Computed values

CoSe (P63/mmc)
functional: PBEsol
remark: without LO-TO splitting
top optical phonon: 255 cm-1

monoclinic potassium tungstate (K2WO4) (C2/m, no. 12), +0.8% (001) biaxial strain
functional: PET-OMAD-S (machine-learned potential)
remark: without LO-TO splitting
top optical phonon: 914 cm-1
experiment: unstrained K2WO4 (C2/m): highest zone-centre phonon 927 cm⁻¹ (powder, Raman spectroscopy)

antifluorite sodium sulfide (Fm-3m, no. 225), -0.8% (001) biaxial strain
functional: PET-OMat-S (machine-learned potential)
remark: without LO-TO splitting
top optical phonon: 199 cm-1

cubic vanadium nitride, keeping the VC lattice
functional: RPBE
remark: without LO-TO splitting
top optical phonon: 305 cm-1

L12 TaIr3 (Pm-3m)
functional: PBE
remark: without LO-TO splitting
top optical phonon: 172 cm-1

monoclinic LaVMo2 (P2/m, no. 10), keeping the HfVMo2 lattice
functional: PET-OMat-S (machine-learned potential)
remark: without LO-TO splitting
top optical phonon: 253 cm-1

orthorhombic Ba2SrTi3O9 (Cmmm, no. 65)
functional: SevenNet-l3i5 (machine-learned potential)
remark: without LO-TO splitting
top optical phonon: 704 cm-1

tetragonal Sc2GaN3 (I4/mmm, no. 139), uniaxial [001] strain of -3.6%
functional: PET-OMat-S (machine-learned potential)
remark: without LO-TO splitting
top optical phonon: 726 cm-1